| Crystal | Symmetry | Functional | Remark | Result | experimental value |
|---|---|---|---|---|---|
| Ca$_{2}$LiNaSbP | Pm, No. 6 | GGA-PBEsol | - | elastic Debye temperature 263.2 K | - |
| Pd2AgSb | Fm-3m | GGA-PBEsol | - | volume 16.7 Å³ per atom | - |
| Zr$_{2}$Si$_{3}$C$_{5}$ | I-4m2, No. 119 | r²SCAN+rVV10 | doubtful: it includes the strain energy of another functional's geometry | formation energy -0.19 eV per atom | - |
| CdCaO$_{2}$ | R-3m, No. 166 | SCAN | - | calculated band gap 2.33 eV | Cd0.5Ca0.5O (alloy, Fm-3m): optical gap 2.83 eV |